First-principles data

1. Mo4Te3 (space group No. 166): r²SCAN+rVV10 mean density of states in a window of roughly ±0.2 eV centred on E_F 0.721 states/eV per atom
2. Mg2Co3O5 (space group I-4m2): DFT-PBEsol mean density of states in a window of roughly ±0.2 eV centred on E_F 0.640 states/eV per atom, spin polarization around the Fermi energy -27.99 %, maximum site-projected spin moment 2.251 μ_B
3. ZrCrN2 (space group No. 123), +1.5% (001) biaxial strain: DFT-PBEsol mean atomic volume 11 Å³/atom
4. HfSnC2 (space group No. 8): DFT-PBE shortest Hf nearest-neighbour distance 2.178 angstrom, distance from Hf to its farthest first-shell neighbor 2.186 angstrom
5. CeO2 (space group P42/mnm): DFT-PBEsol (remark: without LO-TO splitting) highest phonon wavenumber at q = 0 (without LO–TO splitting) 639 cm^-1 [experiment: CeO2 (fluorite, Fm-3m): highest zone-centre phonon 465 cm⁻¹]
6. Ag3In2Sn (space group P4/mmm): LAK (remark: doubtful: it includes the strain energy of another functional's geometry) formation enthalpy 0.1 eV atom⁻¹
7. W2MoO9 (space group No. 65), uniaxially strained by -1.5% along [010]: vdW-DF2 calculated band gap E_g 0.2 eV
8. RbSbF6 (space group R-3), -2.4% biaxial strain in the (10-10) plane: DFT-PBEsol mean atomic volume 16 Å³/atom
9. Ti4Mo2AlSn (space group R-3m): DFT-r2SCAN (remark: doubtful: it includes the strain energy of another functional's geometry) formation enthalpy -0.3 eV atom⁻¹
10. Ge2SbBiTe5 (space group P3m1): GW (G0W0@PBE) calculated band gap E_g 0.5 eV
11. SrHfTa2O8 (space group No. 8), +1.5% (001) biaxial strain: DFT-PBEsol elastic strain energy 3.131 meV per atom, average in-plane stress (σ_xx + σ_yy)/2 (tensile > 0) 2.875 GPa
12. Pb2STe (space group No. 129), under 3 GPa pressure: DFT-PBEsol (remark: doubtful: the gap is so narrow that the bands may be crossed or inverted) calculated lowest direct bandgap 0.143 eV
13. Na3LiS4 (space group No. 164), +2.4% (0001) biaxial strain: SevenNet-l3i5+D3(BJ) (machine-learned potential) mean atomic volume 20 Å³/atom
14. CaWO4 (space group I41/a): DFT-PBE lattice parameter a 5.296 angstrom, c 11.49 angstrom, ρ 5.934 g/cm³, average distance from each atom to its closest neighbor 1.910 angstrom, shortest O nearest-neighbour distance 1.799 angstrom, distance from O to its farthest first-shell neighbor 1.799 angstrom [experiment: a = 5.257, c = 11.372 Å (scheelite), density 6.1 g/cm³ (scheelite, synthetic)]
15. InGaAlP3 (space group No. 44): rSCAN calculated band gap E_g 1.8 eV
16. GeSi2N4 (space group No. 6), uniaxially strained by +1% along [100]: PET-OMAD-S (machine-learned potential) mean atomic volume 11 Å³/atom
17. TaSi2CGe2 (space group No. 156), under 6 GPa pressure: SevenNet-0 (machine-learned potential) mean atomic volume 15 Å³/atom
18. WC-type tantalum carbide: PET-MAD-S 1.6 (machine-learned potential) mean atomic volume 12 Å³/atom [experiment: TaC (Fm-3m): volume 11.04 Å³/atom (diffraction)]
19. K4HI3 (space group P4/mmm): DFT-PBEsol compression modulus 12 GPa
20. MgCdSe2 (space group No. 160), under 4.5 GPa pressure: DFT-PBEsol lattice parameter a 4.155 angstrom, c 20.18 angstrom, ρ 4.864 g/cm³, average distance from each atom to its closest neighbor 2.521 angstrom, average Cd-site bond length (4 nearest neighbors) 2.568 angstrom
21. cubic Laves phase HfV2: DFT-PBEsol mean atomic volume 16 Å³/atom [experiment: volume 16.54 Å³/atom (diffraction)]
22. hafnium oxide (HfO2) (space group No. 164): r²SCAN+rVV10 mean atomic volume 14 Å³/atom [experiment: HfO2 (P21/c): volume 11.53 Å³/atom (diffraction)]
23. Cu2InAlO4 (space group No. 149): SevenNet-l3i5 (machine-learned potential) formation enthalpy -1.6 eV atom⁻¹
24. Li2TiWO6 (space group No. 146): PW91 (remark: doubtful) conduction-band effective mass 2.86 mₑ
25. Pb3WO5BrCl (space group No. 63): r²SCAN+SOC (remark: doubtful) conduction-band effective mass 2.30 mₑ
26. C2Ge3Si3 (space group No. 8): PET-OMAD-S (machine-learned potential) mean atomic volume 16 Å³/atom
27. ScLaBiFeO6 (space group No. 146): DFT-PBE (remark: doubtful) directional harmonic mean hole mass ⟨1/m_h*⟩⁻¹ 5.522 mₑ
28. zirconium diselenide (ZrSe2), 2D form: DFT (LDA) lowest zone-centre optic mode frequency (negative when imaginary) 114.1 cm^-1
29. NiCo2Ag (space group P4/mmm): LDA (VWN) net spin moment 1.0 Bohr magnetons per atom
30. SiGe3N4O2 (space group No. 1): DFT-PBE distance from Si to its farthest first-shell neighbor 1.747 angstrom
31. B2 rhodium aluminide (space group No. 221): DFT-PBE mean atomic volume 14 Å³/atom
32. fcc aluminum: CHGNet 0.3.0 (machine-learned potential) aggregate compressional wave velocity V_P 4.841 km/s, polycrystalline transverse sound velocity 1.857 km/s, Debye temperature from elastic constants 246.2 K [experiment: longitudinal speed of sound 6.26 km/s (polycrystal, 293 K), transverse speed of sound 3100 m/s, or 3.1 km/s (fcc, 293 K), Debye temperature 375 K]